L12 Fe3Ga (space group Pm-3m) (+3% shear strain between [001] and [110]) was studied in r2SCAN, where its density of states within about 0.2 eV of the Fermi level equals 0.400 states/eV per atom, its mean Fermi velocity equals 3.535 10⁵ m/s, its spin polarisation near the Fermi level equals -42.36 %, its largest spin moment on one atom equals 2.593 μB, its energy relative to the unstrained cell equals 4.454 meV/atom and its shear stress equals 3.922 GPa. As measured, unstrained Fe3Ga (Fm-3m) has an ordered moment of 1.7 μB (for Fe).
Within HSE06, tetragonal InPd2Ta (space group P4/mmm) is found to have a density of states within about 0.2 eV of the Fermi level of 0.567 states/eV per atom, a mean Fermi velocity of 5.600 10⁵ m/s, a shear modulus (Hill average) of 51.15 GPa, a Young's modulus (Hill average) of 139.2 GPa, an elastic constant C11 of 198.8 GPa and an elastic constant C12 of 147.9 GPa.
tetragonal Al2Pt2La (space group P4/mmm) (using the LaPt2Zn2 cell parameters) was studied in HISS, where its density of states within about 0.2 eV of the Fermi level equals 0.490 states/eV per atom.
Within TM, tetragonal Pd3ScMg2 (space group P4/mmm) (uniaxially strained by +3% along [110], zero transverse strain) is found to have a density of states within about 0.2 eV of the Fermi level of 0.485 states/eV per atom.
Within HSE06, ZrAuGa2 (space group P4/mmm) (remark: doubtful: the k-mesh, or the interpolation on it, may be too coarse) is found to have a density of states within about 0.2 eV of the Fermi level of 0.265 states/eV per atom.
Within PBEsol, Cd2Zr2Zn (space group I4/mmm) is found to have a density of states within about 0.2 eV of the Fermi level of 0.686 states/eV per atom, a Drude plasma energy (mean over directions) of 4.516 eV, a Drude plasma energy (in the basal plane) of 5.185 eV, a Drude plasma energy (along c) of 2.725 eV, a resistivity times mean free path, ρλ (mean over directions) of 13.48 10⁻¹⁶ Ω m² and a resistivity times mean free path, ρλ (in the basal plane) of 10.01 10⁻¹⁶ Ω m².
Within optB88-vdW, rhombohedral Au2CaSi (space group R-3m) is found to have a density of states within about 0.2 eV of the Fermi level of 0.391 states/eV per atom and a mean Fermi velocity of 7.900 10⁵ m/s.
RuRhGa2 (space group P4/mmm) was studied in WC, where its density of states within about 0.2 eV of the Fermi level equals 0.372 states/eV per atom and its mean Fermi velocity equals 5.879 10⁵ m/s.
orthorhombic Cr4N (space group Cmmm) (under an applied pressure of 5 GPa) was studied in r2SCAN, where its density of states within about 0.2 eV of the Fermi level equals 1.052 states/eV per atom.
Within r2SCAN+SOC, tetragonal GaCdZr4 (space group I422) (uniaxially strained by +2% along [110], zero transverse strain) is found to have a density of states within about 0.2 eV of the Fermi level of 1.019 states/eV per atom, an energy relative to the unstrained cell of 4.124 meV/atom and a uniaxial stress, positive in tension of 3.087 GPa.
Within PBEsol, rhombohedral Ti3S3Se2Te (space group R3) is found to have a density of states within about 0.2 eV of the Fermi level of 0.332 states/eV per atom.
CoSe (space group P63/mmc) was studied in HLE17, where its density of states within about 0.2 eV of the Fermi level equals 0.703 states/eV per atom and its mean Fermi velocity equals 3.487 10⁵ m/s.